Computed values

We ran GGA-PBEsol on the (11$\bar{2}$0) face of Y$_2$Sc$_2$Si$_3$ (yttrium scandium silicide) [#187] (thickness t = 7.1 Å) and found that its N(E) within ~0.2 eV of E$_F$ is 0.886 states/eV per atom. We ran PET-OMAD-S (machine-learned potential) on In$_3$Ga$_5$Al$_2$Sb$_{10}$ (indium gallium aluminum antimonide) [#6] and found that its average volume per atom is 30.4 Å3/atom. When the (0 0 1) face of Ru-Rh compound Ru$_2$Rh [#12] (thickness t = 18.4 Å) is calculated with r²SCAN, the N(E) within ~0.2 eV of E$_F$ is 1.050 states/eV per atom. We ran r²SCAN on the (1 0 0) face of Ti$_2$SiGe$_3$ [#5] (thickness t = 6.4 Å) and found that its N(E) within ~0.2 eV of E$_F$ is 0.596 states/eV per atom. When Mo$_3$Co$_3$SnGeSi$_2$ [#6] is calculated with GGA-PBEsol, the N(E) within ~0.4 eV of E$_F$ is 0.911 states/eV per atom. We ran PET-MAD-S 1.6 (machine-learned potential) on NbWMo2 [Cmm2] and found that its lowest optical phonon frequency at Γ (imaginary shown as negative) is 93.53 cm-1. We ran MACE-MPA-0+D3(BJ) (machine-learned potential) on Ag$_2$ZnSiSO$_3$ [#7] and found that its Voigt–Reuss–Hill shear modulus is 17.19 GPa, its isotropic Young's modulus in the Voigt–Reuss–Hill (VRH) scheme is 48.05 GPa, its maximum phonon frequency at Γ (simulation cell) is 921.0 cm-1, its ν$_H$ is 0.398, its longitudinal sound velocity v$_l$ (polycrystalline) is 4.256 km/s and its S-wave velocity of the polycrystalline material is 1.756 km/s. We ran GGA-PBEsol on Ga$_{10}$AlInP$_{10}$As$_2$ [#1] and found that its calculated largest E$_g$ near the Fermi energy is 0.469 eV and its calculated HOMO-LUMO gap is 0.469 eV. When RhCoAs (rhodium cobalt arsenide) [#62] is calculated with GGA-PBE, the average volume per atom is 13.2 Å3/atom. Experimentally, RhCoAs (Pnma) has a volume of 12.99 Å³/atom (diffraction). When the In-Cu-Ir-Sn compound In$_2$CuIrSn$_2$ [#166] is calculated with MACE-MPA-0 (machine-learned potential), the lowest optical phonon frequency at Γ (imaginary shown as negative) is 50.39 cm-1. We ran GGA-PBE on the (1 1 1) face of cuprite-type Ag$_2$O (thickness t = 5.6 Å) and found that its E$_{vac}$ − E$_{CBM}$ is 4.72 eV. When the (010) surface of AgBi2S3Br [P21/m] (10.0 Å film) is calculated with HSE06@PBE, the VBM depth below vacuum is 5.98 eV.